Computed values

Calculations on tetragonal Ni₅TiS₂ [I4/mmm, no. 139] with r²SCAN+rVV10 yield a volume of 14 Å³ per atom.
Experiment gives unstrained AsSe (P21/c) a volume of 26.61 Å³/atom (diffraction). With rev-vdW-DF2, we obtain for monoclinic AsSe [P2₁/c, no. 14] (uniaxially strained by +2% along [010]) a volume of 26 Å³ per atom.
With SevenNet-l3i5 (machine-learned potential), we obtain for orthorhombic Na₂ThF₆ [Immm, no. 71] a volume of 15 Å³ per atom.
Calculations on monoclinic Pb₂Ti₄O₉F₂ [C2/m, no. 12] with r2SCAN yield a volume of 12 Å³ per atom.
With PET-OMat-S (machine-learned potential), we obtain for orthorhombic ZrMoCrN₃ [Imm2, no. 44] a volume of 10 Å³ per atom.
With PBEsol, we obtain for hexagonal Hf₃PdCoAgAl₃ [P6̄, no. 174] a volume of 17 Å³ per atom.
Calculations on Cu7Ag [Fm-3m] with PET-OMat-S (machine-learned potential) yield a volume of 13 Å³ per atom.
With r2SCAN, we obtain for trigonal Pb₂SnS₂Te [P3m1, no. 156] a volume of 28 Å³ per atom.
With PET-OMat-S (machine-learned potential), we obtain for tetragonal HfTa₂Ge₂ [P4/mbm, no. 127] a volume of 17 Å³ per atom.
Calculations on monoclinic Co₂Ag₂CuRu [C2/m, no. 12] with PET-OMat-S (machine-learned potential) yield a volume of 14 Å³ per atom.
With PET-OMAD-S+D3(BJ) (machine-learned potential), we obtain for cubic Bi₂Ge₂O₇ [Fd3̄m, no. 227] (uniaxially strained by +1.2% along [001]) a volume of 12 Å³ per atom.
With rSCAN, we obtain for GeHfO3 [R3m] a volume of 14 Å³ per atom.
With revTPSS, we obtain for cubic Pb₂AlNbO₆ [Fm3̄m, no. 225] a volume of 12 Å³ per atom.
Experimentally, V3S (I-42m) has a volume of 12.86 Å³/atom (diffraction). Calculations on tetragonal V₃S [I4̄2m, no. 121] with PBEsol yield a volume of 12 Å³ per atom.
Experiment gives CsNiF3 (P63/mmc) a volume of 17.60 Å³/atom (diffraction). Calculations on hexagonal CsNiF3 [P63/mmc] (spins alternating (0001) planes) with r2SCAN yield a volume of 18 Å³ per atom.
With MACE-MPA-0 (machine-learned potential), we obtain for TaZr3SnO10 [R3m] a volume of 12 Å³ per atom.
With PBEsol, we obtain for orthorhombic Sc₃Mn₂IrSnGe₂ [Amm2, no. 38] (uniaxially strained by +3% along [010]) a volume of 17 Å³ per atom.
With SevenNet-l3i5 (machine-learned potential), we obtain for tetragonal MoNi₂Si₂ [I4/mmm, no. 139] a volume of 13 Å³ per atom.
Calculations on BaIrRh2In4 [R-3m] (+4.5% biaxial strain in the (11-20) plane) with HSE06 yield a volume of 24 Å³ per atom.
Calculations on tetragonal LuFeNO [P4/mmm, no. 123] with HSE06 yield a volume of 12 Å³ per atom.
Calculations on orthorhombic In₂GaBP₄ [Pmm2, no. 25] with r2SCAN yield a volume of 20 Å³ per atom.
Calculations on Zn2Si2PSb2As [C2] (+4.5% biaxial strain in the (001) plane) with r2SCAN yield a volume of 25 Å³ per atom.
In the lab, InSb (F-43m) shows a volume of 33.98 Å³/atom (diffraction). Calculations on orthorhombic InSb [Cmcm, no. 63] with LDA yield a volume of 27 Å³ per atom.
Calculations on tetragonal Ta₂TiWCo₈ [P4̄m2, no. 115] (at 4 GPa) with PBEsol yield a volume of 12 Å³ per atom.